First-principles data

Compound & Space group & System & Method & Remark & Result & lab value \\
\hline
gamma-TiAl & - & (110) facet, d_slab = 12.0 Å & DFT (LDA) & - & N(E) within ~0.2 eV of EF 0.954 states/eV per atom & - \\
Ni₃Al₄ & C2/m & (001) facet, d_slab = 4.5 Å & DFT-PBEsol & - & N(E) within ~0.2 eV of EF 0.603 states/eV per atom & - \\
HfAl & - & (11-20) film, about 8 Å thick, with Lu for the outermost Al & DFT-r2SCAN & doubtful & N(E) within ~0.2 eV of EF 0.922 states/eV per atom & - \\
CoNiSi4 & R-3m & (11-20) surface, 3.8 Å film & DFT-PBEsol & - & N(E) within ~0.2 eV of EF 0.502 states/eV per atom & - \\
B2 IrAl & Pm3̄m & (110) facet, d_slab = 12.7 Å & DFT-PBE & - & N(E) within ~0.2 eV of EF 0.279 states/eV per atom & - \\
ordered TaW₀.₅Mo₁.₅ & Amm2 & (010) facet, d_slab = 4.6 Å & DFT-PBE & doubtful & N(E) within ~0.2 eV of EF 1.220 states/eV per atom & - \\
cubic Mn₃Ga & Fm3̄m & - & DFT-PBE & not the ground state & N(E) within ~0.2 eV of EF 1.233 states/eV per atom; mean Fermi velocity ⟨vF⟩ 1.499 10⁵ m/s; spin polarisation of the electronic states near the Fermi level 12.85 %; largest local spin magnetic moment μ_spin 1.145 μB & Mn3Ga (I4/mmm): ordered moment 3 μB (powder, for Mn, neutron diffraction) \\
ScAuGe & P4/nmm & (100) facet, d_slab = 9.5 Å & DFT-PBEsol & - & N(E) within ~0.2 eV of EF 0.394 states/eV per atom & - \\